Compound & Symmetry & Case & Method & Remark & Result & lab value \\
\hline
hexagonal Ti$_{4}$C$_{2}$SSe & P$\bar{6}$m2 & - & PBEsol & - & electrical resistivity at 300 K 16.9 uOhm cm & - \\
roquesite (CuInS$_{2}$) & - & +1% biaxial strain in the (001) plane & HSE06 & - & lattice parameter a 5.606 Å; c-axis length 11.04 Å; ρ 4.639 g/cm^3; mean distance to the closest neighbouring atom 2.385 Å; shortest Cu–X distance (X in the first shell) 2.353 Å; maximum first-shell Cu–neighbour separation r$_{max}$ 2.353 Å & unstrained CuInS2 (chalcopyrite, I-42d): a = 5.528, c = 11.08 Å (298 K), density = 4.75 g/cm³ \\
trigonal Sc$_{3}$HfGa$_{2}$C$_{2}$ & P3m1 & - & mBEEF & - & volume per atom 17.0 Å³ per atom & - \\
rhombohedral Na$_{2}$SiTeO$_{6}$ & R3 & - & HSE06 & - & calculated minimum direct band gap 5.400 eV & - \\
ordered Rb0.5K2.5P & P3m1 & - & r2SCAN & without LO-TO splitting & ω$_{max}$(Γ) 173 cm-1 & - \\
KZnSH & R-3m & - & PET-MAD-S 1.6 (machine-learned potential) & without LO-TO splitting & ω$_{max}$(Γ) 1707 cm-1 & - \\
hexagonal SrIr$_{5}$ & P6/mmm & - & PET-OMat-S (machine-learned potential) & - & C44 59.88 GPa; ν (Hill average) 0.346; aggregate compressional wave velocity V$_{P}$ 4.068 km s⁻¹; speed of sound (shear waves, polycrystal) 1.976 km s⁻¹; θ$_{D}$ from the mean sound velocity 251.3 K & - \\
tetragonal Bi$_{2}$O$_{2}$Se & I4/mmm & - & r2SCAN & - & volume per atom 18.7 Å³ per atom & volume = 18.49 Å³/atom (diffraction) \\
orthorhombic Cu$_{2}$Si & Cmcm & - & LDA & - & enthalpy of formation -0.05 eV atom⁻¹ & - \\
tetragonal ZrTa$_{2}$W$_{3}$ & P4/mmm & on the lattice of ZrTa2Nb3 & r2SCAN & - & ρλ product along [001] 16.33 10⁻¹⁶ Ω m² & - \\
trigonal KMgTeI & P3m1 & - & r2SCAN & - & m$_{h}$* (harmonic average over directions) 0.537 m₀ & - \\
tetragonal Sr$_{2}$CuAg & P4/mmm & - & HISS & - & volume per atom 30.2 Å³ per atom & - \\
SrCaBr4 & P2/m & - & LDA & - & volume per atom 31.3 Å³ per atom & - \\
CaInSn4 & C2/m & - & vdW-DF2 & - & average DOS within approximately ±0.4 eV of the Fermi level 0.464 states/eV per atom & - \\
K2CaCl4 & C2/m & -1% biaxial strain in the (010) plane & PBEsol & - & lowest optical phonon frequency at Γ (imaginary shown as negative) 67.48 cm-1; ε$_{∞}$ (isotropic average) 2.656; directionally averaged long-wavelength refractive index 1.630 & - \\
α-BeCl$_{2}$ & - & - & DD-PBE0 & - & calculated minimum direct band gap 9.777 eV & - \\